Computed values

hexagonal TiHf₂N in P6₃/mmc
functional: r2SCAN+SOC
mean density of states in a window of roughly ±0.2 eV centred on E_F: 0.780 states/eV per atom

V7Cr in I4/mmm
functional: DFT-LDA
mean density of states in a window of roughly ±0.2 eV centred on E_F: 1.617 states/eV per atom

tetragonal Zn₂NiCo in P4/mmm
functional: HSE
mean density of states in a window of roughly ±0.2 eV centred on E_F: 0.254 states/eV per atom
spin polarization ratio near the Fermi energy: -17.29 %
C11: 80.06 GPa
C12: 33.37 GPa
C13: 144.1 GPa
C33: 144.6 GPa

trigonal Zn₂Pd₂MgBa in P3̄m1, biaxially strained by +1% in the (112̄0) plane
functional: r2SCAN+SOC
mean density of states in a window of roughly ±0.2 eV centred on E_F: 0.403 states/eV per atom
elastic strain energy: 0.845 meV per atom
average of the two in-plane principal stresses (tension taken as positive): 0.698 GPa

hexagonal Ga₂Cu₄Ti₃ in P6̄2m
functional: vdW-DF3-opt1
mean density of states in a window of roughly ±0.2 eV centred on E_F: 0.637 states/eV per atom

tetragonal Ca₄GeAs in P4/mmm, same cell size and shape as Ca₄SnAs
functional: HISS
mean density of states in a window of roughly ±0.2 eV centred on E_F: 0.383 states/eV per atom

InBiO2 in P63/mmc
functional: DFT-LDA
mean density of states in a window of roughly ±0.2 eV centred on E_F: 0.144 states/eV per atom

trigonal Ga₂NbTi₃N₂ in P3m1
functional: GGA-PBEsol
mean density of states in a window of roughly ±0.2 eV centred on E_F: 0.485 states/eV per atom
G_H: 111.8 GPa
E_Hill: 277.0 GPa
C11: 309.9 GPa
C12: 93.06 GPa
C13: 121.2 GPa

HfSe in F-43m
functional: r²SCAN
mean density of states in a window of roughly ±0.2 eV centred on E_F: 1.331 states/eV per atom
Fermi-surface average of v_F: 3.025 10⁵ m/s
polarization-averaged intraband plasma energy: 3.611 eV
direction-averaged resistivity scaling figure of merit (ρ_0λ): 11.86 10⁻¹⁶ Ω m²
relative energy E_rel (reference: P6̄m2 structure): 868.2 meV per atom

rhombohedral Cu₃Sc₂Mg₂ in R3̄m
functional: HSE
mean density of states in a window of roughly ±0.2 eV centred on E_F: 0.417 states/eV per atom

tetragonal SnZr₂Zn in I4/mmm, same cell size and shape as MgZr₂Sn
functional: r²SCAN
mean density of states in a window of roughly ±0.2 eV centred on E_F: 0.580 states/eV per atom
Fermi-surface average of v_F: 4.887 10⁵ m/s
polarization-averaged intraband plasma energy: 4.497 eV
ab-plane unscreened plasma frequency: 4.865 eV
ħω_p,c: 3.653 eV
direction-averaged resistivity scaling figure of merit (ρ_0λ): 13.53 10⁻¹⁶ Ω m²

eta-AuSn4 in Ccce, +1.6% uniaxial strain along [001], other dimensions held
functional: GGA-PBEsol
mean density of states in a window of roughly ±0.2 eV centred on E_F: 0.456 states/eV per atom
elastic strain energy: 1.767 meV per atom
uniaxial stress (+ tensile, − compressive): 1.439 GPa

orthorhombic Ni₅Cr in Cmmm
functional: HSE
mean density of states in a window of roughly ±0.2 eV centred on E_F: 0.319 states/eV per atom
spin polarization ratio near the Fermi energy: -37.36 %
maximum site-projected spin moment: 3.309 μ_B

rhombohedral Cu₃Mg₂S₄Te in R3m
functional: DFT-LDA
mean density of states in a window of roughly ±0.2 eV centred on E_F: 0.653 states/eV per atom

orthorhombic ZrHf₂N in Cmmm
functional: DFT-LDA
mean density of states in a window of roughly ±0.2 eV centred on E_F: 0.458 states/eV per atom
Fermi-surface average of v_F: 3.811 10⁵ m/s

trigonal PdIrBaO₆ in P312, biaxially strained by -0.8% in the (0001) plane
functional: GGA-PBEsol
remark: doubtful: two programs disagree under PBEsol
mean density of states in a window of roughly ±0.2 eV centred on E_F: 0.445 states/eV per atom

rhombohedral MnV₃Zr₂ in R3̄m
functional: HISS
mean density of states in a window of roughly ±0.2 eV centred on E_F: 0.640 states/eV per atom

tetragonal Ga₂AgTi in P4/mmm, same cell size and shape as ZrAgGa₂
functional: optB86b-vdW
mean density of states in a window of roughly ±0.2 eV centred on E_F: 0.508 states/eV per atom
Fermi-surface average of v_F: 4.473 10⁵ m/s

T′-lanthanum copper oxide, -2.25% biaxial strain in (100), no Poisson relaxation
functional: GGA-PBEsol
mean density of states in a window of roughly ±0.2 eV centred on E_F: 0.148 states/eV per atom
elastic strain energy: 14.22 meV per atom
average of the two in-plane principal stresses (tension taken as positive): -7.674 GPa

tetragonal dizirconium silicide in I4/mcm
functional: r2SCAN+SOC
mean density of states in a window of roughly ±0.2 eV centred on E_F: 0.444 states/eV per atom

orthorhombic Pt₄RhFe in Amm2
functional: optB86b-vdW+SOC
mean density of states in a window of roughly ±0.2 eV centred on E_F: 1.174 states/eV per atom
maximum site-projected spin moment: 3.073 μ_B
magnitude of the largest atomic orbital magnetic moment: 0.046 μ_B

orthorhombic CuSi in Immm, at 10 GPa
functional: AM05
mean density of states in a window of roughly ±0.2 eV centred on E_F: 0.246 states/eV per atom

tetragonal Ga₂PtSrSi in I4mm, same cell size and shape as SrPtAl₂Si
functional: r2SCAN+rVV10
mean density of states in a window of roughly ±0.2 eV centred on E_F: 0.364 states/eV per atom

rhombohedral lanthanum orthoferrite, biaxially strained by -1.2% in the (0001) plane
functional: BEEF-vdW
mean density of states in a window of roughly ±0.2 eV centred on E_F: 0.592 states/eV per atom
spin polarization ratio near the Fermi energy: -56.08 %
maximum site-projected spin moment: 2.936 μ_B
lab value: unstrained LaFeO3 (orthorhombic perovskite, Pnma): ordered moment = 3.9 μB (for Fe)